First-principles data

Crystal	Space group	Theory	Modulus of rigidity [GPa]	Tensile modulus [GPa]	lab value
Na3YBr6	P21/c	r²SCAN	9	23	-
TcBe2	P63/mmc	r²SCAN	169	405	-
pyrite-type NiS2	-	GGA-PBE	39	104	-
LaTh3	Pm-3m	r²SCAN	35	84	-
chalcopyrite CdSiAs2	I-42d	r²SCAN+rVV10	34	89	-
ScTiNi2Si2	Pmn21	r²SCAN	86	218	-
VSi2	I4/mmm	r²SCAN	137	330	VSi2 (P6222): shear modulus 147.9 GPa (single crystal, Hill average of measured single-crystal elastic constants), Young's modulus 331 GPa
Zr6CuBi2	P-62m	r²SCAN	60	153	-
CsMnBrCl3	R3	r²SCAN+U+rVV10	11	26	-
Li4OsIr	P63/mmc	r²SCAN	23	63	-
Mg3Pd	P63/mmc	GGA-PBE	18	50	-
BaAg2	P6/mmm	r²SCAN	16	42	-
ScNiB2	Pnma	GGA-PBE	112	276	-
TiWMoB6	R3m	r²SCAN	252	591	-
NiP2	Pnnm	r²SCAN	102.4	251	-
Hf2TiB6	P63/mmc	r²SCAN	253	571	-